DFT results

## Sn3SeS5 (No. 146)
DFT (LDA) results
remark: doubtful: it includes the strain energy of another functional's geometry
formation energy: -0.53 eV per atom

## TiNb2TaC4 (No. 10), neutral vacant Nb site (site 1 of 2), supercell size: 32 atoms, reference: pure elements
DFT (PBEsol) results
formation energy: 5.70 eV

## ordered Hf0.5Ti0.5Si2 (010) surface (No. 38), d_slab = 5.4 Å
RPBE results
work function: 4.14 eV

## AlB2-type HfB2 (P6/mmm)
DFT (r2SCAN) results
lattice constant a: 3.133 Å
lattice constant c: 3.478 Å
measured: a = 3.142, c = 3.476 Å